First-principles data

When CoTi (Pm-3m) is measured, the C44 is 68 GPa (rectangular parallelepiped resonance) and the Debye temperature is 400 K (from elastic constants, quoted from Siethoff). According to DFT (PBE), CsCl-type CoTi (remark: doubtful) has a C44 of 66.99 GPa, a ν_VRH of 0.322, a v_L (polycrystal) of 6.145 km s⁻¹, a polycrystalline transverse sound velocity of 3.151 km s⁻¹ and a θ_D^el of 444.4 K. In the lab, ZrSi2 (Cmcm) shows a volume of 16.79 Å³/atom (diffraction). According to PET-OMAD-S (machine-learned potential), orthorhombic ZrSi2 (zirconium disilicide) in Fddd, no. 70 has a volume per atom of 16 A^3/atom. According to DFT (PBE), AlGa in P4/mmm (at 4 GPa) has a ⟨v_F⟩ of 14.97 10⁵ m/s. At the DFT (r2SCAN) level, trigonal AgAsClIn in P3m1, no. 156 shows a wavenumber of the lowest-lying optical phonon at the Brillouin zone centre (negative if imaginary) of 24.65 cm^-1. According to DFT (r2SCAN), trigonal Ge2Ni7Si2 in P3m1, no. 156 has a volume per atom of 12 A^3/atom. At the PBE+D3(BJ) level, hexagonal indium gallium telluride InGaTe2 in P-6m2, no. 187 shows a wavenumber of the lowest-lying optical phonon at the Brillouin zone centre (negative if imaginary) of 18.16 cm^-1. As measured, unstrained WS2 (P63/mmc) has a band gap of 1.4 eV (indirect, bulk). According to B3LYP, hexagonal WS2 (tungsten(IV) sulfide) in P63/mmc, no. 194 (cell parameters taken from WSe2) has a calculated E_gap of 1.6 eV. According to vdW-DF-cx, RbCdSb in P4/nmm has a C44 of 9.40 GPa, a ν_VRH of 0.274, a v_L (polycrystal) of 2.859 km s⁻¹, a polycrystalline transverse sound velocity of 1.595 km s⁻¹ and a θ_D^el of 163.7 K. According to DFT (PBEsol), Al4P2BiSb in Pmm2 (+1.2% uniaxial strain along [010]) has a largest Bi–ligand distance in the first coordination shell of 2.681 Å and a mean strain normal to the load axis of -0.317 %. At the DFT (PBE) level, trigonal Rh-Ru-Ni compound RhRu2Ni in P3m1, no. 156 shows a formation enthalpy of 0.0 eV/atom. At the RPBE level, monoclinic tantalum niobium nitride Ta5NbN6 in Cm, no. 8 (biaxial ε_∥ = +1%, (010) plane) shows a DOS near E_F (about ±0.4 eV) of 0.116 states/eV per atom. At the PET-MAD-S 1.6 (machine-learned potential) level, trigonal C2Ge2Si3Sn in P3m1, no. 156 shows a wavenumber of the lowest-lying optical phonon at the Brillouin zone centre (negative if imaginary) of 61.91 cm^-1.